Computed values

compound  space group  case  functional  remark  highest zone-center phonon [cm⁻¹]  expt.
InNiF6  R-3  -  DFT (r2SCAN)  without LO-TO splitting  598  -
Rb2CaMgBi2  P-4m2  -  DFT-PBEsol  without LO-TO splitting  205  -
Bi2O2Te  I4/mmm  +3% uniaxial strain along [001]  HSE03  without LO-TO splitting  401  -
NaAg3ZrS4  P-43m  -  DFT (r2SCAN)  without LO-TO splitting  364  -
HfPd2Ag  I4/mmm  in the HfPd2Cu lattice  DFT-PBEsol  without LO-TO splitting  215  -
Cs2SnCl2I2  I4/mmm  +1.6% biaxial strain in the (100) plane  DFT (LDA)  without LO-TO splitting  126  -
In2Ga2AsP2Sb  P2  at 1 gigapascals  SevenNet-l3i5 (machine-learned potential)  without LO-TO splitting  316  -
trigonal LN  -  at 3 gigapascals  DFT-PBEsol  without LO-TO splitting  886  LiNbO3 (R-3) at ambient pressure: highest zone-centre phonon = 738 cm⁻¹ (powder, Raman scattering)
ZrOsIrAl  F-43m  -  DFT (r2SCAN)  without LO-TO splitting  286  -
C5N4  R3c  at 2 gigapascals  MACE-MPA-0+D3(BJ) (machine-learned potential)  without LO-TO splitting  2330  -
ordered GeS1.75Te0.25  R3m  -  hybrid DFT (HSE06)  without LO-TO splitting  352  -
ordered AlP0.2Sb0.8  R3m  -  DFT (r2SCAN)  without LO-TO splitting  422  -
RuPdNi2  P4/mmm  -  DFT-PBEsol  without LO-TO splitting  253  -
AlB2-type vanadium diboride  -  +3% axial strain along [0001] at fixed cross-section  DFT-PBEsol  without LO-TO splitting  944  -
Ru3Mo3Al2  R32  -  PET-OMAD-S (machine-learned potential)  without LO-TO splitting  350  -
IBrCl2  P-1  at 4 gigapascals  r²SCAN+D3(BJ)  without LO-TO splitting  320  -
CaIn2SnO6  R3  at 12 gigapascals  DFT-PBEsol  without LO-TO splitting  656  -
InGa2N2As  Imm2  -  DFT (r2SCAN)  without LO-TO splitting  543  -
CdHg2Zn2Se5  R3m  biaxial ε∥ = +2.4%, (0001) plane  DFT (r2SCAN)  without LO-TO splitting  220  -
N2S3O2  C2/c  at 2 GPa  PET-OMat-S+D3(BJ) (machine-learned potential)  without LO-TO splitting  1116  -
Ir2InCd  P4/mmm  -  hybrid DFT (HSE06)  without LO-TO splitting  200  -
NbTiPd2Cu2Al2  P-4m2  -  PET-MAD-S 1.6 (machine-learned potential)  without LO-TO splitting  315  -
TiIr  Cmmm  -  DFT-PBEsol  without LO-TO splitting  305  -
Mg2Al2Se3Te2  P-3m1  -  r²SCAN+D3(BJ)  without LO-TO splitting  477  -
ZrO  P4/nmm  -  PET-OMat-S (machine-learned potential)  without LO-TO splitting  528  -
MoFe2GaN  P4/mmm  -  SevenNet-l3i5 (machine-learned potential)  without LO-TO splitting  581  -
CuGa3As2Te2  P-4m2  -  DFT (r2SCAN)  without LO-TO splitting  258  -
BeCdSi2As4  I-4  -0.75% uniaxial strain parallel to [001]  PET-OMAD-S (machine-learned potential)  without LO-TO splitting  489  -
CsRb3K2As2  P3m1  +1% uniaxial strain parallel to [0001]  DFT (r2SCAN)  without LO-TO splitting  128  -
Zr2PdAu  P4/mmm  -  EAM (force field)  without LO-TO splitting  185  -
TiIrPtAu  Pmmm  -  DFT-PBEsol  without LO-TO splitting  207  -
indium(III) phosphide  P4/nmm  -  HSE06+D3(BJ)  without LO-TO splitting  274  InP (zinc blende (B3), F-43m): highest zone-centre phonon = 306.9 cm⁻¹ (confocal micro-Raman)